Calculated properties

We ran revPBE on the (1 1 0) surface of PtInGa in No. 216 (film 8.7 angstroms in thickness) (remark: doubtful: it includes the strain energy of another functional's geometry) and found that its surface energy is 0.75 J/m2.

When Ge substituting for In (site 1 of 3) in In3GaSe3S in P3m1 (under +3% of biaxial strain in the (0001) plane (on the ordered crystal's own axes), 1 in 12) is calculated with MACE-MPA-0+D3(BJ) (machine-learned potential), the substitution energy is 0.86 eV.

We ran DFT-LDA on a neutral Al vacancy in LaYAl2O6 in R32 (40-atom cell, from the pure elements) (remark: doubtful: it includes the strain energy of another functional's geometry) and found that its formation energy is 12.80 eV.

When a neutral O vacancy defect (v_{O}) (next to 2 Nb) in Ba₂NbTiO₆ in No. 123 (relative to the pure elements, supercell of 30 atoms) is calculated with optB88-vdW (remark: doubtful: it includes the strain energy of another functional's geometry), the formation energy is 7.16 eV.

When the (1 0 0) surface of ZnSnO₃ in No. 12 (film 18.9 angstroms in thickness) is calculated with GGA-PBE, the electron affinity is 5.51 eV.

When a neutral Sb antisite on the Al site (Sb_{Al}) (site 2 of 4) in Al₆As₃SbP₂ in No. 8 (relative to the pure elements, supercell of 36 atoms) is calculated with PET-OMat-S (machine-learned potential), the formation energy is 2.25 eV.

When the (1 1 0) surface of CoAgAl₂ in No. 123 (film 8.1 angstroms in thickness) is calculated with GGA-PBEsol (remark: doubtful), the spin polarisation near the Fermi level is -5.41 %.

We ran HSEsol on the (10-10) surface of KSnAs in P63mc (7.1 Å film) and found that its electron affinity is 2.63 eV.

When DyFe₂Ge₂ in No. 139 is calculated with GGA-PBE, the net magnetic moment is 1.25 μB/atom. Experimentally, it has a saturation moment per atom of 2.04 μB (in a saturating field, along c, 2 K, SQUID magnetisation at 55 kOe).

When a neutral Cl vacancy in Ag4Br3Cl in Pm-3m (32-atom cell) is calculated with GGA-PBE, the mean outward shift of the defect site's first shell of neighbours is 0.126 Å and the largest shift of a host atom is 0.335 Å.

When the (112̄0) surface of InAlO₃ in No. 161 (film 7.7 angstroms in thickness) is calculated with DFT-LDA, the surface energy is 1.59 J/m2.

We ran PET-MAD-S 1.6+D3(BJ) (machine-learned potential) on InAl₅N₆ in No. 146 and found that its volume is 11.1 Å³/atom.

We ran r²SCAN on the (112̄0) surface of Ga₂AlPAs₂ in No. 156 (film 8.0 angstroms in thickness) and found that its theoretical band gap is 1.48 eV.

We ran GGA-PBE on the (0 1 0) surface of o-HfO₂ in No. 29 (film 5.1 angstroms in thickness) and found that its surface energy is 1.58 J/m2.

We ran GGA-PBEsol on ilmenite CdSnO₃ in No. 148 and found that its lattice constant a is 5.475 Å, its lattice constant c is 14.93 Å, its density is 7.173 g/cm³, its mean distance to the nearest neighbour is 2.088 Å and its shortest distance between two atoms is 2.055 Å. Measurements on CdSnO3 (R-3) find a = 5.454, c = 14.968 Å (ilmenite). Measurements on CdSnO3 (perovskite type, Pnma) find a density of 7.615 g/cm³ (X-ray cell volume).

We ran SevenNet-0 (machine-learned potential) on the (112̄0) surface of Ga₃Al₂Sb₅ in No. 160 (film 8.8 angstroms in thickness) and found that its surface energy is 0.39 J/m2.